{"formula": "Si3GeN4SeO", "sg": "P1, triclinic", "case": "-0.75% isotropic strain within the (100) plane", "xc": "revTPSS", "calculated lowest direct band-gap energy E_dir [eV]": 3.975}
{"formula": "VZrS2Se2", "sg": "P-3m1, trigonal", "xc": "DFT (LDA)", "N(E) within ~0.2 eV of EF [states/eV per atom]": 0.446, "spin polarization around the Fermi energy [%]": 55.61, "maximum local spin moment [Bohr magnetons]": 1.066}
{"formula": "ordered GeCdSe0.5Te1.5", "sg": "Pmmm, orthorhombic", "xc": "PET-OMat-S (machine-learned potential)", "volume per atom [A^3/atom]": 26.9}
{"formula": "α-cadmium sulphate", "sg": "Pmn2_1, orthorhombic", "case": "+1.5% isotropic strain within the (001) plane", "xc": "DFT-PBE", "min. optical phonon freq. at Γ (imag. as negative) [cm^-1]": 62.97}
{"formula": "InOH", "sg": "Fddd, orthorhombic", "xc": "BLYP", "bulk elastic modulus [GPa]": 97}
{"formula": "bismuth chloride", "sg": "Pm-3m, cubic", "xc": "PET-MAD-S 1.6 (machine-learned potential)", "volume per atom [A^3/atom]": 39.4, "lab value": "BiCl3 (Pna21): volume = 27.58 Å³/atom (diffraction)"}
{"formula": "tetragonal copper(I) sulfide", "case": "[110] axis strained uniaxially by -0.5%", "xc": "DFT (LDA)", "calculated lowest direct band-gap energy E_dir [eV]": 0.976, "lab value": "Cu2S (γ (chalcocite), P21/c): smallest direct gap = 1.7 eV (film, 300 K, transmission and reflection)"}
{"formula": "akimotoite (magnesium metasilicate)", "xc": "PET-MAD-S 1.6 (machine-learned potential)", "volume per atom [A^3/atom]": 8.8, "lab value": "volume = 8.75 Å³/atom (diffraction)"}
{"formula": "Na3PS2Se2", "sg": "Cc", "case": "Cc order", "xc": "DFT-PBEsol", "remark": "doubtful: the cells may differ in a second way, such as a distortion that only some of them made, so their differences needn't come from the stated change", "lattice parameter a [Å]": 10.19, "cell parameter along the b axis [Å]": 9.938, "cell parameter along the c axis [Å]": 7.069, "angle β between the conventional lattice vectors a and c [°]": 92.06}
{"formula": "TiWO5", "sg": "Pm, monoclinic", "case": "P = 5 GPa", "xc": "DFT-r2SCAN", "calculated lowest direct band-gap energy E_dir [eV]": 1.816}
{"formula": "CdPb3O4", "case": "two-dimensional crystal, +2.4% in-plane biaxial strain", "xc": "DFT-PBEsol", "remark": "doubtful", "EA [eV]": 2.61}
{"formula": "Sn4Ge3C", "sg": "P-43m", "xc": "DFT-PBE", "lattice parameter a [Å]": 5.934, "ρ [g/cc]": 5.601, "mean nearest-neighbour distance [Å]": 2.450, "smallest first-neighbour distance of germanium [Å]": 2.662, "largest Ge–ligand distance in the first coordination shell [Å]": 2.662}
{"formula": "Bi3TiTe6", "case": "two-dimensional crystal", "xc": "r2SCAN+rVV10", "magnetic moment per atom [Bohr magnetons per atom]": 0.10}
{"formula": "CuAu-I ordered InGaAs2", "sg": "P-4m2", "xc": "PBE+D3", "total-energy difference E − E_P3m1 [meV/atom]": -19.75}
{"formula": "ordered Hg0.5Zn0.5S0.5Se0.5", "sg": "R3m, rhombohedral", "case": "-1.5% isotropic strain within the (0001) plane", "xc": "Stillinger-Weber (force field)", "total energy per atom referenced to zero strain [meV/atom]": 4.065, "mean in-plane stress σ∥ (positive = tensile) [GPa]": -1.798}
{"formula": "ordered In0.5Ga0.5S0.5Se0.5", "sg": "P3m1, trigonal", "xc": "PBE+D3(BJ)", "volume per atom [A^3/atom]": 25.4}